Calculated properties

Q: What does PW91 give for cubic Sc₂MnS₄ (Fd-3m) (ε = +1.6% along [001], all other strain components zero)?
A: The computed VBM–CBM gap is 0.7 eV.

Q: What does DFT (r2SCAN) give for W4Se5Te3 (P3m1) (on the lattice of Pt4Se5Te3)?
A: The computed VBM–CBM gap is 0.0 eV.

Q: What does DFT (r2SCAN) give for a sheet of Bi3SbSe3Te3?
A: The computed VBM–CBM gap is 0.7 eV.

Experiment gives SnSSe (alloy, P-3m1) a band gap of 1.59 eV (nanostructure, diffuse reflectance).
Q: What does hybrid DFT (HSE06) give for Janus SnSSe (P3m1) (at 2 GPa)?
A: The computed VBM–CBM gap is 1.1 eV.

Task: estimate the DFT (r2SCAN) result for tetragonal LaZnSbS (P4/nmm).
Answer: computed VBM–CBM gap 0.0 eV

Task: estimate the HSE06@PBE result for hexagonal CaHgOS (P6₃mc) ((0001) in-plane biaxial strain of +0.8%).
Answer: computed VBM–CBM gap 1.8 eV

Task: estimate the rSCAN result for hexagonal Sc₂AlAs₃ (P-6m2).
Answer: computed VBM–CBM gap 0.0 eV

Task: estimate the DFT-PBE result for trigonal PbHgZnTe₃ (P3m1).
Answer: computed VBM–CBM gap 0.5 eV

As measured, Ge0.9Sn0.1 (alloy, Fd-3m) has a smallest direct gap of 0.53 eV (film, 59 nm, 82 K, photovoltage spectroscopy).
Task: estimate the GFN1-xTB (tight binding) result for orthorhombic SnGe₉ (Imm2).
Answer: computed VBM–CBM gap 0.0 eV

Q: What does DFT-PBEsol give for trigonal Sr₃Zr₂NbO₉ (P-3m1) (ε = +2.25% along [11-20], all other strain components zero)?
A: The computed VBM–CBM gap is 0.0 eV.

Q: What does PBE+D3(BJ) give for Sn4SSe6Te (Pm)?
A: The computed VBM–CBM gap is 0.0 eV.

Task: estimate the HSEsol result for Bi3SbSe6 (R3m).
Answer: computed VBM–CBM gap 0.4 eV

Q: What does revPBE give for trigonal Hf₂Zr₃NbN₆ (P3m1) (applied [1-100]–[0001] shear of +1.2%)?
A: The computed VBM–CBM gap is 0.0 eV.

Task: estimate the GW (G0W0 from PBE) result for monoclinic GeSi₃O₈ (C2/m) ((010) plane strained biaxially by +2.25%, remaining dimensions unchanged).
Answer: computed VBM–CBM gap 5.6 eV

As measured, Sn3N4 (γ, spinel, Fd-3m) has a band gap of 1.55 eV.
Q: What does PBE0@PBE give for β-tritin tetranitride (P6₃/m)?
A: The computed VBM–CBM gap is 2.0 eV.

Q: What does rSCAN give for tetragonal KMgSb (P4/nmm) ((001) in-plane biaxial strain of -4.5%)?
A: The computed VBM–CBM gap is 1.7 eV.